DFT results

Calculations on monoclinic NiLiO2 (space group P2_1/c, #14) with r2SCAN+U yield a ρ of 4.84 g/cm³ and a decomposition energy (negative if stable) of 5 meV/atom. Experimentally, NiLiO2 (R-3m) has a density of 4.8 g/cm³. Calculations on orthorhombic AgLiB2S5 (space group C222_1, #20) (element: Li) with PBEsol, harmonic yield a lowest Γ-point optical phonon frequency (PBEsol, negative if imaginary) of 37 cm⁻¹, a GGA-PBEsol frequency of the top Gamma-point phonon excluding the LO shift of 959 cm⁻¹, a lowest cell-doubling zone-boundary phonon frequency from PBEsol (imaginary frequencies given as negative) of 22 cm⁻¹, a most negative phonon frequency (PBEsol, 0 if no imaginary modes) of 0 cm⁻¹, a highest phonon frequency calculated with PBEsol of 965 cm⁻¹ and a mean vibrational frequency calculated with the PBEsol functional of 319 cm⁻¹. Calculations on monoclinic TaLaO4 (space group C2/c, #15) with r2SCAN meta-GGA yield a ρ of 7.69 g/cm³, a decomposition energy (negative if stable) of -52 meV/atom and a cohesive energy (E_coh) of 7.39 eV per atom. Calculations on monoclinic BaTeO3 (space group P2_1/m, #11) with PBE0 yield an enthalpy of formation of -2.0 eV per atom. Calculations on tetragonal Fe2CuLiS4 (space group I-4, #82) with r2SCAN meta-GGA yield a net spin moment of 0.0 μB/atom. With DFT (PBE), we obtain for rhombohedral Co4TiP (space group R3m, #160) an enthalpy of formation of -0.4 eV per atom. With r2SCAN meta-GGA, we obtain for monoclinic TiCuLa2O6 (space group P2_1/c, #14) a FM stabilisation energy against the most favourable competing order of -110 meV per magnetic atom. Calculations on triclinic NbCoF6 (space group P-1, #2) with r2SCAN+U (remark: the magnetic order is undecided) yield a maximum atomic magnetic moment μ_max of 2.63 μ_B, a saturation magnetization of 0.21 T and a FM stabilisation energy against the most favourable competing order of 0.0 meV per magnetic atom. Calculations on monoclinic Cu2Tl2SiSe4 (space group C2, #5) with HSE06 hybrid DFT yield a calculated band-gap energy of 1.2 eV. Calculations on orthorhombic Ga4CdSb4Te (space group Imm2, #44) with r2SCAN meta-GGA yield a ρ of 5.56 g/cm³, a decomposition energy (negative if stable) of 31 meV/atom and a cohesive energy (E_coh) of 2.76 eV per atom. Calculations on orthorhombic V2CaO5 (space group Pmmn, #59) with r2SCAN+U yield a calculated minimum vertical gap between the valence and conduction bands of 1.71 eV. With optB86b-vdW, we obtain for tetragonal Re2SrO8 (space group I4/m, #87) a ρ of 4.34 g/cm³. In the lab, Re2SrO8 (phase not stated) shows a density of 4.95 g/cm³. With DFT (PBE), we obtain for tetragonal AlBa3Se4F (space group I4/mcm, #140) a cell volume per atom of 29 Å³ per atom. With r2SCAN+U, we obtain for orthorhombic TiCrO4 (space group Cmmm, #65) a net spin moment of 0.3 μB/atom. With r2SCAN+rVV10, we obtain for hexagonal TiCsBr3 (space group P-6m2, #187) a cell volume per atom of 31 Å³ per atom. Experiment gives TiCsBr3 (P63/mmc) a volume of 32.27 Å³/atom (diffraction). With DFT (PBE), we obtain for tetragonal Cs2Te (space group P4_2/mnm, #136) (non-spin-polarized) a cell volume per atom of 74 Å³ per atom. Calculations on tetragonal Zn2GeSe4 (space group I-42m, #121) with HSE06 hybrid DFT yield a calculated minimum vertical gap between the valence and conduction bands of 2.55 eV. With DFT (PBE), we obtain for Li4Fe2O7(O2) (space group P1) a calculated band-gap energy of 0.6 eV. With r2SCAN+U+rVV10, we obtain for MnV2O4 (space group I41/amd) a calculated band-gap energy of 1.3 eV. Calculations on tetragonal Fe2UP2 (space group I4/mmm, #139) with DFT (PBE) yield a ρ of 10.06 g/cm³, a cohesive energy (E_coh) of 5.43 eV per atom and an electronic DOS g(EF) of 1.23 per eV per atom. Calculations on cubic FeHf2 (space group Fd-3m, #227) with r2SCAN meta-GGA yield a calculated band-gap energy of 0.0 eV. Calculations on rhombohedral GeReTe (space group R-3m, #166) with a learned potential, which relaxed it where DFT didn't yield a V (MLIP-relaxed) of 21.05 Å³ per atom, a formation energy ΔEf predicted by a machine-learned interatomic potential (MLIP) for its own relaxed structure of 0.171 eV per atom and a distance to the convex hull for the structure optimised solely with a machine-learnt potential of 246 meV/atom. Calculations on rhombohedral Sr2PI (space group R-3m, #166) with r2SCAN+rVV10 yield an enthalpy of formation of -1.7 eV per atom. Calculations on Co2Ni3Zn5 (space group C2221) with r2SCAN meta-GGA yield an enthalpy of formation of -0.1 eV per atom.